First-principles data

LDA gives trigonal Al2InGaO6 [P-3m1, no. 164] (uniaxially strained by +0.75% along [0001]) a calculated smallest direct gap of 2.955 eV.
PBE gives orthorhombic Pb4Se3Te [Imm2, no. 44] a calculated smallest direct gap of 0.837 eV.
PBE gives hexagonal magnesium selenide [P63mc, no. 186] (in the MgS lattice) a calculated smallest direct gap of 3.237 eV. In experiments on unstrained MgSe (zincblende, F-43m), the band gap is 4.0 eV.
B3LYP gives ScBiO3 [P63/mmc] a calculated smallest direct gap of 3.292 eV.
HSEsol predicts that a nanosheet of cadmium(II) fluoride (uniaxially strained by +1.6% along a shortest lattice vector) has a calculated smallest direct gap of 5.802 eV.
PBE predicts that tetragonal BST50 [P4/mmm, no. 123] (uniaxial ε_[100] = +2.4%, ε⊥ = 0) has a calculated smallest direct gap of 1.857 eV. Experimentally, BaSrTi2O6 (alloy, Pm-3m) has a smallest direct gap of 3.96 eV (film, optical transmittance).
HSE06 gives 4H-silicon carbide [P63mc, no. 186] a calculated smallest direct gap of 4.375 eV. In the lab, SiC (3C, F-43m) shows a smallest direct gap of 6.0 eV (298 K).
GW (G0W0 from PBE) predicts that B3N2Sb [P31m] has a calculated smallest direct gap of 2.624 eV.
PBE predicts that rhombohedral Mg2PBr [R3m, no. 160] (-3% (11-20) biaxial strain, out-of-plane dimension fixed) has a calculated smallest direct gap of 0.351 eV.
mBJ predicts that trigonal YLuAl2O6 [P-3m1, no. 164] (-0.8% equibiaxial strain in (10-10)) has a calculated smallest direct gap of 5.694 eV.
HSE06 predicts that gallium(III) arsenide (uniaxially strained by +3% along [110]) has a calculated smallest direct gap of 0.785 eV. When unstrained GaAs (F-43m) is measured, the band gap is 1.42 eV (300 K, bulk).
PBEsol gives trigonal ZrGeSi2O8 [P3m1, no. 156] a calculated smallest direct gap of 4.371 eV.
PBEsol predicts that hexagonal MgGa2SiO6 [P-6m2, no. 187] (1.5 GPa) has a calculated smallest direct gap of 0.938 eV.
HSE06@PBE predicts that rhombohedral SrAl2SnO6 [R32, no. 155] has a calculated smallest direct gap of 2.257 eV.
PBE0 predicts that trigonal ScGe2SbSe5 [P3m1, no. 156] has a calculated smallest direct gap of 1.609 eV.
PBEsol predicts that chalcopyrite BeSnAs2 [I-42d, no. 122] (uniaxially strained by +0.5% along [110]) has a calculated smallest direct gap of 0.757 eV.
HSEsol gives trigonal In2Ga2SSe3 [P3m1, no. 156] a calculated smallest direct gap of 1.293 eV.
AM05 predicts that cinnabar mercuric telluride has a calculated smallest direct gap of 0.706 eV. Experiment gives HgTe (F-43m) a band gap of 0 eV (a semimetal, at an unstated temperature).
HSEsol gives orthorhombic ruthenium diselenide [Pnnm, no. 58] a calculated smallest direct gap of 1.896 eV.
HSE06 gives B3ScAl2N6 [P31m] a calculated smallest direct gap of 5.023 eV.
HSE06 predicts that LuNbO4 [P-4m2] has a calculated smallest direct gap of 3.481 eV.
GW (G0W0 from PBE) predicts that trigonal W2SeTe3 [P3m1, no. 156] (remark: doubtful) has a calculated smallest direct gap of 1.337 eV.
HSE06@PBE predicts that In2GeSiO7 [Cm] has a calculated smallest direct gap of 4.342 eV.
PBE gives wurtzite CdTe [P63mc] (-1.5% uniaxial strain along [0001], other dimensions held) a calculated smallest direct gap of 0.680 eV. In the lab, CdTe (hexagonal, P63mc) shows an optical gap of 1.41 eV (SILAR-grown polycrystalline film, 272 nm thick, grain size about 22 nm).